Computed values

crystal & symmetry & case & method & remark & result & measured \\
\hline
MoNb$_{3}$Ru$_{2}$ & Cmmm, #65 & - & HSE & - & compression modulus 257 GPa & - \\
Al$_{2}$GaN$_{3}$ & Imm2, #44 & +1.5% uniaxial strain along [001] & HSE & - & theoretical bandgap 4.46 eV & Al2GaN3 (alloy, P63mc): band gap = 4.87 eV (film, optical transmittance and reflectance) \\
CoK$_{2}$O$_{4}$Y & Pm, #6 & - & r²SCAN & doubtful & conduction-band effective mass 8.78 m_0 & - \\
Al$_{2}$O$_{7}$Si$_{2}$ & C2/m, #12 & - & SevenNet-l3i5 (machine-learned potential) & - & formation energy -2.81 eV per atom & Al2O7Si2 (metakaolinite): formation enthalpy = -792.7 kcal/mol (298 K) \\
AgHg2GaS4 & I-42m & +2% biaxial strain in the (001) plane & GGA-PBEsol & without LO-TO splitting & highest optical phonon frequency at Γ 326 cm-1 & - \\
Cd₂Hg₃SSeTe₃ & Cm, no. 8 & - & HSE & doubtful: it includes the strain energy of another functional's geometry & E$_{mix}$ (ref. Cd$_{5}$SSeTe$_{3}$ and Hg$_{5}$SSeTe$_{3}$, both Cm) -3.267 meV atom⁻¹ & - \\
Cd$_{4}$PbSe$_{3}$Te$_{2}$ & Cm, #8 & - & GW (G0W0@PBEsol) & - & theoretical bandgap 2.01 eV & - \\
S$_{6}$SnTaZr & P3m1, #156 & - & rVV10 & - & DOS within ~0.2 eV of E$_{F}$ 0.306 states/eV per atom & - \\
N$_{6}$Ti$_{5}$Zr & P$\bar{3}$m1, #164 & - & HSE & - & theoretical bandgap 0.00 eV & - \\
Pd2InAl & P4/mmm & - & HSE & - & DOS within ~0.2 eV of E$_{F}$ 0.244 states/eV per atom; polycrystalline shear modulus in the Voigt-Reuss-Hill approximation 49.43 GPa; VRH Young's modulus 132.8 GPa; elastic stiffness coefficient c$_{11}$ 192.8 GPa; elastic stiffness coefficient c$_{12}$ 121.1 GPa; elastic stiffness coefficient c$_{13}$ 114.9 GPa & - \\
wurtzite CdTe & - & -1% uniaxial strain along [0001] & HSE & - & frequency of the lowest Γ-point optical mode (negative values denote imaginary frequencies) 29.59 cm-1 & - \\
BiCl$_{2}$SbTe$_{2}$ & Pm, #6 & - & HSE06+D3 & - & crystal density 5.571 g/cm³; mean nearest-neighbour distance 2.872 Å; cell parameter a 6.412 Å; b lattice parameter 4.192 Å; c-axis lattice parameter 7.284 Å; lattice parameter β (conventional cell) 90.11 deg & - \\
AgZn2Al & I-4m2 & - & r²SCAN+SOC & - & DOS within ~0.2 eV of E$_{F}$ 0.292 states/eV per atom; Fermi velocity averaged over the Fermi surface 11.98 10⁵ m/s & - \\
MgPd3Co2 & P-3m1 & - & HSE & - & DOS within ~0.2 eV of E$_{F}$ 0.207 states/eV per atom; near-E$_{F}$ spin polarization -19.66 %; maximum local spin moment 2.158 μB & - \\
S$_{2}$Se$_{2}$VW & Cm, #8 & on the lattice of MoWS2Se2 & r²SCAN+rVV10 & - & DOS within ~0.2 eV of E$_{F}$ 0.471 states/eV per atom & - \\
SeTe$_{2}$Ti$_{3}$ & R32, #155 & on the lattice of Zr3Te2Se & HISS & - & theoretical bandgap 0.00 eV & - \\